{"formula": "ZrTiC", "sg": "#160", "xc": "GGA-PBEsol", "volume per atom [Å3/atom]": 15}
{"formula": "ZnSiN2", "sg": "#156", "case": "(10-10) in-plane biaxial strain of +1%", "xc": "PBE+D3(BJ)", "volume per atom [Å3/atom]": 11}
{"formula": "L12 NbZn3", "sg": "#221", "xc": "r²SCAN", "volume per atom [Å3/atom]": 15, "measured": "volume = 15.22 Å³/atom (diffraction)"}
{"formula": "Au5Sn", "sg": "#155", "xc": "PET-MAD-S 1.6 (machine-learned potential)", "volume per atom [Å3/atom]": 19, "measured": "volume = 17.88 Å³/atom (diffraction)"}
{"formula": "TiHfCN", "sg": "P4/mmm", "xc": "PET-OMat-S (machine-learned potential)", "volume per atom [Å3/atom]": 11}
{"formula": "rock-salt CsCl", "sg": "#225", "xc": "GGA-PBE", "volume per atom [Å3/atom]": 45, "measured": "volume = 43.24 Å³/atom (diffraction)"}
{"formula": "rock-salt ScN", "sg": "Fm-3m", "case": "-3.6% biaxial strain in the (001) plane", "xc": "CHGNet 0.3.0 (machine-learned potential)", "volume per atom [Å3/atom]": 11, "measured": "unstrained ScN (Fm-3m): volume = 10.94 Å³/atom (diffraction)"}
{"formula": "In2SeS", "sg": "R3m", "xc": "PET-OMAD-S+D3(BJ) (machine-learned potential)", "volume per atom [Å3/atom]": 26}
{"formula": "alpha-GeTe", "sg": "#160", "case": "(0001) in-plane biaxial strain of +1%", "xc": "GGA-PBEsol", "volume per atom [Å3/atom]": 26, "measured": "unstrained GeTe (Fm-3m): volume = 26.81 Å³/atom (diffraction)"}
{"formula": "Zn4Se3S", "sg": "P-43m", "xc": "GGA-PBE", "volume per atom [Å3/atom]": 23}
{"formula": "CaWO4", "sg": "I41/a", "xc": "LDA", "volume per atom [Å3/atom]": 12, "measured": "volume = 13.03 Å³/atom (diffraction)"}
{"formula": "body-centered cubic Nb", "xc": "LDA", "volume per atom [Å3/atom]": 17, "measured": "volume = 18.07 Å³/atom (diffraction)"}
{"formula": "AuAgIn", "sg": "#216", "xc": "GGA-PBEsol", "volume per atom [Å3/atom]": 22}
{"formula": "PbSb2O6", "sg": "#162", "xc": "vdW-DF-cx", "volume per atom [Å3/atom]": 15, "measured": "volume = 14.49 Å³/atom (diffraction)"}
{"formula": "shandite-type Ni3Sn2S2", "sg": "R-3m", "case": "-2.4% uniaxial strain along [0001]", "xc": "GGA-PBEsol", "volume per atom [Å3/atom]": 16, "measured": "unstrained Ni3Sn2S2 (R-3m): volume = 16.19 Å³/atom (diffraction)"}
{"formula": "CdO", "sg": "#225", "case": "+1.6% strain applied along the [111] axis", "xc": "r²SCAN", "volume per atom [Å3/atom]": 13, "measured": "unstrained CdO (Fm-3m): volume = 12.94 Å³/atom (diffraction)"}
{"formula": "A15 Ta3Au", "xc": "PET-OMAD-S (machine-learned potential)", "volume per atom [Å3/atom]": 17, "measured": "volume = 17.78 Å³/atom (diffraction)"}
{"formula": "half-Heusler YPtSb", "case": "under an applied pressure of 0.5 GPa", "xc": "rSCAN", "volume per atom [Å3/atom]": 24, "measured": "YPtSb (F-43m) at ambient pressure: volume = 23.05 Å³/atom (diffraction)"}
{"formula": "Pt2Si", "sg": "#139", "xc": "GGA-PBE", "volume per atom [Å3/atom]": 16, "measured": "volume = 15.49 Å³/atom (diffraction)"}
{"formula": "B2 TaW", "xc": "r²SCAN", "volume per atom [Å3/atom]": 17}
{"formula": "zinc-blende AlAs", "case": "-1% strain applied along the [111] axis", "xc": "LDA", "volume per atom [Å3/atom]": 22, "measured": "unstrained AlAs (F-43m): volume = 22.67 Å³/atom (diffraction)"}
{"formula": "RuCu", "sg": "#187", "xc": "optB88-vdW", "volume per atom [Å3/atom]": 13}
{"formula": "AlSb", "sg": "#216", "xc": "PBEsol+D3(BJ)", "volume per atom [Å3/atom]": 28, "measured": "volume = 28.86 Å³/atom (diffraction)"}
{"formula": "beta-SiC", "case": "+1.6% strain applied along the [110] axis", "xc": "GGA-PBEsol", "volume per atom [Å3/atom]": 11, "measured": "unstrained SiC (F-43m): volume = 10.35 Å³/atom (diffraction)"}
{"formula": "B2 TiRu", "xc": "PBE+rVV10L", "volume per atom [Å3/atom]": 14, "measured": "volume = 14.42 Å³/atom (diffraction)"}
{"formula": "ScTiN2", "sg": "#123", "xc": "LDA", "volume per atom [Å3/atom]": 10}
{"formula": "calcite-type CdCO3", "xc": "PET-OMAD-S (machine-learned potential)", "volume per atom [Å3/atom]": 11, "measured": "volume = 11.39 Å³/atom (diffraction)"}
{"formula": "silver subfluoride (Ag2F)", "sg": "#164", "case": "-1% strain applied along the [1-100] axis", "xc": "MACE-MPA-0 (machine-learned potential)", "volume per atom [Å3/atom]": 15, "measured": "unstrained Ag2F (P-3m1): volume = 14.56 Å³/atom (diffraction)"}
{"formula": "WC-type MoP", "xc": "LDA", "volume per atom [Å3/atom]": 14, "measured": "volume = 14.35 Å³/atom (diffraction)"}
{"formula": "L12 TiPd3", "sg": "Pm-3m", "xc": "GGA-PBE", "volume per atom [Å3/atom]": 15, "measured": "volume = 13.94 Å³/atom (diffraction)"}
{"formula": "CdTe", "sg": "Cmc21", "xc": "GGA-PBEsol", "volume per atom [Å3/atom]": 34, "measured": "CdTe (F-43m): volume = 34.01 Å³/atom (diffraction)"}
{"formula": "RuRh", "sg": "#164", "xc": "PET-MAD-S 1.6 (machine-learned potential)", "volume per atom [Å3/atom]": 14}